GGA-PBEsol predicts that 4H-ZnS [P6₃mc] has a harmonic mean of the directional hole effective masses of 0.391 m_e. In the lab, ZnS (phase not stated) shows a hole mass of 0.59 m_e.
GGA-PBE gives orthorhombic Ge₃HfO₈ [Immm] ([010] axis strained uniaxially by -1.5%) a harmonic mean of the directional hole effective masses of 1.615 m_e, an E(ε) − E(0) of 2.307 meV/atom and a uniaxial normal stress (compression negative) of -4.672 GPa.
mBJ predicts that ScGaAlN3 [I4mm] has a harmonic mean of the directional hole effective masses of 0.431 m_e.
rSCAN gives hexagonal GaInSc₂O₆ [P6̄m2] a harmonic mean of the directional hole effective masses of 1.274 m_e.
LDA gives Fe2P-type BaCl₂ (uniaxial [112̄0] strain of -1.5%, laterally clamped) a harmonic mean of the directional hole effective masses of 1.062 m_e.
GGA-PBE gives trigonal HfSiC₂ [P3m1] (+3% isotropic strain within the (0001) plane) (remark: doubtful) a harmonic mean of the directional hole effective masses of 1.913 m_e and an E(ε) − E(0) of 23.03 meV/atom.
r²SCAN+rVV10 predicts that hübnerite (WMnO₄) has a harmonic mean of the directional hole effective masses of 0.950 m_e and a highest spin moment of any atom of 4.440 μ_B. As measured, it has an ordered moment of 4.6 μB (for Mn, at a low temperature, by neutron powder diffraction, on a polycrystal).
GGA-PBE predicts that rhombohedral Sc₃YO₆ [R3] ([0001] axis strained uniaxially by +2.4%) (remark: doubtful) has a harmonic mean of the directional hole effective masses of 2.042 m_e.
GGA-PBEsol predicts that CdMgTe2 [P3m1] (+1.6% biaxial strain in the (0001) plane, other dimensions held) has a harmonic mean of the directional hole effective masses of 0.459 m_e, an E(ε) − E(0) of 4.340 meV/atom and a ⟨σ∥⟩ (tension positive) of 1.335 GPa.
GGA-PBE gives alpha-BiB₃O₆ (+2.25% isotropic strain within the (100) plane) (remark: doubtful) a harmonic mean of the directional hole effective masses of 1.603 m_e.
GGA-PBEsol gives rhombohedral LuLa₅O₉ [R3] (remark: doubtful) a harmonic mean of the directional hole effective masses of 2.371 m_e.
GGA-PBEsol gives monoclinic Ti₂ZrHfO₈ [P2] (remark: doubtful) a harmonic mean of the directional hole effective masses of 2.877 m_e.
SCAN predicts that an atomically thin sheet of GeBi₂SeTe₃ has a harmonic mean of the directional hole effective masses of 0.929 m_e.
GGA-PBEsol predicts that tetragonal TiScRbO₄ [I4mm] has a harmonic mean of the directional hole effective masses of 3.697 m_e.
GGA-PBEsol gives matlockite-type BaFI ([110] axis strained uniaxially by -0.75%) (remark: doubtful) a harmonic mean of the directional hole effective masses of 0.845 m_e.
GGA-PBEsol gives orthorhombic Zr₂SrBaO₆ [Amm2] (+4.5% equibiaxial strain in (001), other strain components zero) (remark: doubtful) a harmonic mean of the directional hole effective masses of 1.553 m_e.
revPBE gives orthorhombic NbScSr₂O₆ [Amm2] (remark: doubtful) a harmonic mean of the directional hole effective masses of 1.512 m_e.
GGA-PBE gives orthorhombic AlGaMgO₄ [Imma] (+2% isotropic strain within the (001) plane) a harmonic mean of the directional hole effective masses of 1.614 m_e, an E(ε) − E(0) of 5.032 meV/atom and a ⟨σ∥⟩ (tension positive) of 4.014 GPa.
GGA-PBEsol gives orthorhombic Ti₂AlKO₆ [Pmm2] (remark: doubtful) a harmonic mean of the directional hole effective masses of 2.712 m_e.
GGA-PBE gives beta-Ge₃N₄ [P6₃/m] ([0001] axis strained uniaxially by -2%) (remark: doubtful) a harmonic mean of the directional hole effective masses of 2.868 m_e.
GGA-PBE gives Na3SbS4 [I-43m] (at 0.5 GPa) a harmonic mean of the directional hole effective masses of 0.974 m_e.
PW91 gives Li2TaAsO6 [R3] a harmonic mean of the directional hole effective masses of 2.304 m_e.
GGA-PBEsol gives tetragonal ZrBaO₃ [I4/mcm] (uniaxial [001] strain of -1.5%, laterally clamped) (remark: doubtful) a harmonic mean of the directional hole effective masses of 1.305 m_e.
revPBE predicts that an atomically thin sheet of SnHfSeS₃ (-0.8% in-plane uniaxial strain perpendicular to the shortest lattice vector) (remark: doubtful: the gap is so narrow that the bands may be inverted) has a harmonic mean of the directional hole effective masses of 0.413 m_e.
GGA-PBE predicts that Ga2AlPAs2 [Pm] (-1% biaxial strain in the (001) plane) has a harmonic mean of the directional hole effective masses of 0.177 m_e.
GGA-PBEsol predicts that anatase TiO₂ (-3% isotropic strain within the (100) plane) has a harmonic mean of the directional hole effective masses of 1.385 m_e, an E(ε) − E(0) of 21.91 meV/atom and a ⟨σ∥⟩ (tension positive) of -11.07 GPa. As measured, unstrained TiO2 (anatase, I41/amd) has a hole mass of 0.8 m_e (298 K).
GGA-PBEsol gives monoclinic AuAgK₄SbAs [Cm] a harmonic mean of the directional hole effective masses of 1.393 m_e.
LDA predicts that α-Ga4GeO8 [C2/m] (+4.5% shear strain between [010] and [001]) has a harmonic mean of the directional hole effective masses of 2.972 m_e.
SCAN predicts that rhombohedral Y₂Sc₃N₅ [R3̄m] has a harmonic mean of the directional hole effective masses of 0.362 m_e.
RPBE gives orthorhombic PbCa₂O₄ [Pbam] a harmonic mean of the directional hole effective masses of 1.905 m_e.
vdW-DF2 predicts that orthorhombic InAl₂Sc₃N₆ [Pmm2] has a harmonic mean of the directional hole effective masses of 0.473 m_e.
GGA-PBE gives BaSrTi2O6 [P4/mmm] (+1.5% biaxial strain in the (001) plane) (remark: doubtful) a harmonic mean of the directional hole effective masses of 1.149 m_e.